When PbSnC2 (lead tin carbide) (P3m1) is calculated with GGA-PBEsol, the volume per atom is 17.1 Å³ per atom.

When the Ru-Co-Sn compound RuCoSn8 (I-4c2) is calculated with GGA-PBEsol, the volume per atom is 22.4 Å³ per atom.

When trigonal tellurium (P3121) (-1.2% uniaxial strain parallel to [1-100]) is calculated with GGA-PBE, the volume per atom is 34.8 Å³ per atom. As measured, unstrained Te (P3221) has a volume of 33.77 Å³/atom (diffraction).

When PbWS2Se2 (P2/m) is calculated with DFT-LDA, the volume per atom is 21.3 Å³ per atom.

We ran MACE-MPA-0 (machine-learned potential) on magnesium aluminum oxide (Imma) and found that its volume per atom is 9.6 Å³ per atom. Experiment gives MgAl2O4 (Fd-3m) a volume of 9.42 Å³/atom (diffraction).

When CuPt-ordered In2PAs (R3m) is calculated with GGA-PBEsol, the volume per atom is 26.8 Å³ per atom.

When TiSn2C3 (titanium tin carbide) (P3m1) is calculated with GGA-PBEsol, the volume per atom is 14.3 Å³ per atom.

When ordered In0.4Ga0.2Al0.4Sb (Cm) is calculated with PET-MAD-S 1.6 (machine-learned potential), the volume per atom is 31.5 Å³ per atom.

We ran DFT-LDA on Ba2ZrPbO6 (barium zirconium lead oxide) (P4/mmm) and found that its volume per atom is 14.8 Å³ per atom.

We ran PBEsol+D3 on Li1 Na1 O1 S1 (P3m1) and found that its volume per atom is 15.9 Å³ per atom.

When ordered Sn0.25Ge0.5625Si0.1875 (P3m1) (+3% uniaxial strain parallel to [0001]) is calculated with GGA-PBEsol, the volume per atom is 25.5 Å³ per atom.

When wurtzite magnesium selenide (P63mc) is calculated with GGA-PBEsol, the volume per atom is 26.1 Å³ per atom.